Sb2SeTe2 (Pnma), neutral Se interstitial, 40-atom cell by M08-SO (remark: doubtful) => theoretical largest spacing between adjacent energy levels near the Fermi level 2.643 eV, theoretical electronic gap between occupied and empty levels 2.643 eV; vs measured: undoped Sb2SeTe2 (alloy, R-3m): band gap = 0.24 eV (300 K, infrared transmission)
orthorhombic magnesium tungsten nitride Mg3WN3 (Cmcm, #63), point defect O_N (site 1 of 2), 16.7% O by HSE06 => theoretical largest spacing between adjacent energy levels near the Fermi level 0.717 eV, theoretical electronic gap between occupied and empty levels 0.000 eV
orthorhombic Al4TiGeO10 (Amm2, #38), neutral point defect V_Al (site 2 of 2), 48-atom cell by r2SCAN+D3(BJ) (remark: doubtful) => theoretical largest spacing between adjacent energy levels near the Fermi level 2.117 eV
monoclinic rubidium chromium chloride RbCrCl3 (C2/c, #15), point defect Fe_Cr (site 2 of 2), 1 in 8 by r2SCAN+rVV10 (remark: not the ground state) => theoretical largest spacing between adjacent energy levels near the Fermi level 0.830 eV, theoretical electronic gap between occupied and empty levels 0.830 eV
monoclinic GaAl5As5Sb (Pm, #6), point defect Sn_As (site 5 of 5), 1 in 20 by HSE06 => theoretical largest spacing between adjacent energy levels near the Fermi level 1.444 eV, theoretical electronic gap between occupied and empty levels 0.000 eV
orthorhombic CdZnGeO4 (Cmcm, #63), point defect Cu_Cd, 1 in 4 by HSE06 => theoretical largest spacing between adjacent energy levels near the Fermi level 3.189 eV, theoretical electronic gap between occupied and empty levels 3.189 eV, net μ_spin per cell 1 Bohr magnetons, maximum site-projected spin moment 0.791 Bohr magnetons
tetragonal lithium cadmium gallium selenide LiCd2GaSe4 (I-4, #82), point defect Zn_Li, 1 in 4 by r2SCAN => theoretical largest spacing between adjacent energy levels near the Fermi level 1.556 eV, theoretical electronic gap between occupied and empty levels 0.000 eV
tetragonal CuPN2 (I-42d, #122), point defect Pt_P, 6.25% Pt by HISS => theoretical largest spacing between adjacent energy levels near the Fermi level 2.023 eV, theoretical electronic gap between occupied and empty levels 1.332 eV, net μ_spin per cell 1 Bohr magnetons, maximum site-projected spin moment 0.265 Bohr magnetons
triclinic calcium thallium bromide CaTl2Br4 (P-1, #2), neutral point defect H_i, 35-atom cell by PBEsol (remark: doubtful: the moment doesn't fit the electron count, so bands are partly filled on this k-mesh) => theoretical largest spacing between adjacent energy levels near the Fermi level 2.986 eV, theoretical electronic gap between occupied and empty levels 0.000 eV
trigonal gallium aluminum nitride Ga7AlN8 (P3m1, #156), point defect Mg_Ga (site 2 of 7), 14.3% Mg by r2SCAN+rVV10 (remark: doubtful: the moment doesn't fit the electron count, so bands are partly filled on this k-mesh) => theoretical largest spacing between adjacent energy levels near the Fermi level 1.668 eV, theoretical electronic gap between occupied and empty levels 0.000 eV
orthorhombic barium carbonate (Ama2, #40) by RS-DDH => theoretical largest spacing between adjacent energy levels near the Fermi level 7.996 eV, theoretical electronic gap between occupied and empty levels 7.996 eV
cristobalite-type germanium dioxide (P4_12_12, #92) by r2SCAN => theoretical largest spacing between adjacent energy levels near the Fermi level 4.198 eV, theoretical electronic gap between occupied and empty levels 4.198 eV; vs measured: GeO2 (rutile, P42/mnm): band gap = 4.6 eV
ZrTi2SnSe8, neutral Se vacancy (next to 1 Sn and 2 Ti) in a sheet, 24-atom cell by LAK => theoretical largest spacing between adjacent energy levels near the Fermi level 0.533 eV, theoretical electronic gap between occupied and empty levels 0.533 eV
trigonal silver aluminum sulfide (P3m1, #156) by HISS => theoretical largest spacing between adjacent energy levels near the Fermi level 3.458 eV, theoretical electronic gap between occupied and empty levels 3.458 eV; vs measured: AgAlS2 (I-42d): band gap = 3.13 eV (single crystal, room-temperature gap)
thortveitite-type scandium pyrogermanate, point defect Si_Ge, 1 in 6 by GW (G₀W₀@r2SCAN) => theoretical largest spacing between adjacent energy levels near the Fermi level 7.222 eV, theoretical electronic gap between occupied and empty levels 7.222 eV
monoclinic Ga3Al4PAs6 (Cm, #8) by PBE0 => theoretical largest spacing between adjacent energy levels near the Fermi level 2.751 eV, theoretical electronic gap between occupied and empty levels 2.751 eV
monoclinic potassium gallium selenide KGaSe2 (C2/c, #15), point defect As_Se, 1 in 16 by r2SCAN+D3(BJ)-ATM => theoretical largest spacing between adjacent energy levels near the Fermi level 1.784 eV, theoretical electronic gap between occupied and empty levels 0.766 eV
cubic Al4Sb3P (P-43m, #215), neutral point defect V_Al, 32-atom cell by r2SCAN (remark: doubtful: the moment doesn't fit the electron count, so bands are partly filled on this k-mesh) => theoretical largest spacing between adjacent energy levels near the Fermi level 0.673 eV, theoretical electronic gap between occupied and empty levels 0.000 eV
triclinic LiHFeAsO5 (P-1, #2) by M08-HX (remark: not the ground state) => theoretical largest spacing between adjacent energy levels near the Fermi level 7.810 eV, theoretical electronic gap between occupied and empty levels 7.810 eV, maximum site-projected spin moment 4.475 Bohr magnetons
HgZnS2 (R3m), neutral Hg-on-Zn antisite, 28-atom cell by r2SCAN => theoretical largest spacing between adjacent energy levels near the Fermi level 0.685 eV, theoretical electronic gap between occupied and empty levels 0.685 eV
rhombohedral manganese chromium aluminum sulfide Mn2Cr3AlS8 (R-3m, #166) by HSE06 => theoretical largest spacing between adjacent energy levels near the Fermi level 1.900 eV, theoretical electronic gap between occupied and empty levels 1.900 eV, maximum site-projected spin moment 4.425 Bohr magnetons
rhombohedral Mg2ScSbO6 (R3, #146) by optB88-vdW => theoretical largest spacing between adjacent energy levels near the Fermi level 3.946 eV, theoretical electronic gap between occupied and empty levels 3.946 eV
tetragonal Sr3Sc2Cu2O5Se2 (I4/mmm, #139) by HSE06 => theoretical largest spacing between adjacent energy levels near the Fermi level 2.786 eV, theoretical electronic gap between occupied and empty levels 2.786 eV; vs measured: band gap = 2.9 eV
rhombohedral LuGaB2O6 (R-3, #148) by HSE06 => theoretical largest spacing between adjacent energy levels near the Fermi level 6.830 eV, theoretical electronic gap between occupied and empty levels 6.830 eV
wolframite-type zinc molybdate, point defect Mn_Zn, 1 in 4 by r2SCAN => theoretical largest spacing between adjacent energy levels near the Fermi level 0.855 eV, theoretical electronic gap between occupied and empty levels 0.855 eV; vs measured: undoped ZnMoO4 (wolframite, P2/c): band gap = 3.22 eV
Ra2CuInO4 (P4/mmm), Ga substituting for In, 1 in 4 by PBEsol => theoretical largest spacing between adjacent energy levels near the Fermi level 0.918 eV, theoretical electronic gap between occupied and empty levels 0.918 eV
orthorhombic magnesium cadmium telluride MgCdTe2 (Pmm2, #25), point defect Bi_Te (site 6 of 6), 8.33% Bi by HSE06 (remark: doubtful) => theoretical largest spacing between adjacent energy levels near the Fermi level 1.136 eV
monoclinic strontium zirconium oxide Sr2Zr3O8 (C2/m, #12), point defect Hf_Zr (site 2 of 2), 1 in 6 by mBJ => theoretical largest spacing between adjacent energy levels near the Fermi level 5.005 eV, theoretical electronic gap between occupied and empty levels 5.005 eV
monoclinic zirconium germanate (C2/c, #15), point defect Ru_Zr, 1 in 4 by DD-RSH-CAM (remark: doubtful) => theoretical largest spacing between adjacent energy levels near the Fermi level 3.683 eV
MgCd3Hg3S7 (P1), Sb substituting for Hg (site 1 of 3), 1 in 6 by HSE06 => theoretical largest spacing between adjacent energy levels near the Fermi level 1.204 eV, theoretical electronic gap between occupied and empty levels 0.000 eV
Na3Mg2BiO6 (C2/m), neutral Li interstitial, 36-atom cell by HSE06 => theoretical largest spacing between adjacent energy levels near the Fermi level 2.646 eV, theoretical electronic gap between occupied and empty levels 0.733 eV, net μ_spin per cell 1 Bohr magnetons, maximum site-projected spin moment 0.156 Bohr magnetons
CdZn7Te8 (P3m1), In substituting for Zn (site 5 of 7), 1 in 21 by HSE06 => theoretical largest spacing between adjacent energy levels near the Fermi level 1.158 eV, theoretical electronic gap between occupied and empty levels 0.000 eV, maximum site-projected spin moment 0.237 Bohr magnetons